DFT results

Ru2AgTi in I-4m2, No. 119 by DFT-PBEsol -> E_f 0.1 eV per atom
AlIn2P3 in P-3m1, No. 164 by PET-OMAD-S (machine-learned potential) -> volume 19 Å³ per atom
In2ScYN4 in I-4m2, No. 119 by MACE-MPA-0 (machine-learned potential) -> polycrystalline shear modulus in the Voigt-Reuss-Hill approximation 92.52 GPa, Young's modulus (Voigt–Reuss–Hill average) 234.7 GPa, C11 265.2 GPa, C12 98.20 GPa, C13 124.4 GPa, C33 303.6 GPa
Ba in Im-3m, at 4.5 GPa by revTPSS -> volume 43 Å³ per atom [expt.: Ba (Im-3m) at ambient pressure: volume = 62.50 Å³/atom (5 K, diffraction)]
boron nitride in F-43m, No. 216 by GW (G0W0 from PBE) -> theoretical energy band gap 6.1 eV [expt.: band gap = 6.17 eV (cubic, single crystal, indirect, derived from free exciton emission, cathodoluminescence)]
TiZrN2 in P-6m2 by PET-MAD-S 1.6 (machine-learned potential) -> volume 11 Å³ per atom
HfSiC2 in R3m, No. 160, -0.5% biaxial strain in the (0001) plane by DFT-PBEsol -> cell length a 3.272 Å, unit-cell edge length c 16.76 Å, ρ 7.393 g cm⁻³, average nearest-neighbor distance 1.962 Å, shortest bond length from Si to its first coordination sphere 1.889 Å, first-shell Si bond distance (max.) 1.974 Å
zinc-blende Si0.5Ge0.5, at 1.5 GPa by Tersoff (force field) -> volume 21 Å³ per atom
cubic strontium difluoride in Fm-3m, No. 225 by DFT-PBE -> volume 17 Å³ per atom [expt.: volume = 15.54 Å³/atom (diffraction)]
B1 rubidium chloride by DFT-PBEsol -> volume 35 Å³ per atom [expt.: volume = 35.60 Å³/atom (diffraction)]
TiSi2C3 in I-4m2, +1% biaxial strain in the (001) plane by DFT-PBEsol -> lattice strain Δd/d0 of the (001) planes -0.868 %
fluorite-type germanium(IV) oxide by WC+SOC (remark: doubtful) -> mean density of states in a window of roughly ±0.2 eV centred on EF 0.028 states/eV per atom